{"compound": "Sr3NBi", "space_group": "P63/mmc", "method": "GW (G0W0@HSE06)", "calculated largest energy gap near the Fermi level [eV]": 0.589, "calculated electronic gap between occupied and empty levels [eV]": 0.589, "experiment": "Sr3NBi (Pm-3m): optical gap 0.89 eV (at an unstated temperature, by diffuse reflectance, on a powder)"}
{"compound": "CuAl2O4", "space_group": "I41/amd", "system": "Cd substituting for Cu, 1 in 4", "method": "PBEsol+D3(BJ)", "electronic density of states near the Fermi level (within about 0.4 eV) [states/eV per atom]": 0.383, "DOS spin polarization near E_F [%]": -72.55, "total magnetic moment per cell [μ_B]": 3, "maximum site-projected spin moment [μ_B]": 0.670}
{"compound": "In3GaTe4", "space_group": "Cm", "method": "HSE06+D3", "calculated band gap E_g [eV]": 0.89}
{"compound": "Ba2RhAgN", "space_group": "P4/mmm", "system": "O(N), substitution level 1/6", "method": "BEEF-vdW", "electronic density of states near the Fermi level (within about 0.4 eV) [states/eV per atom]": 0.446}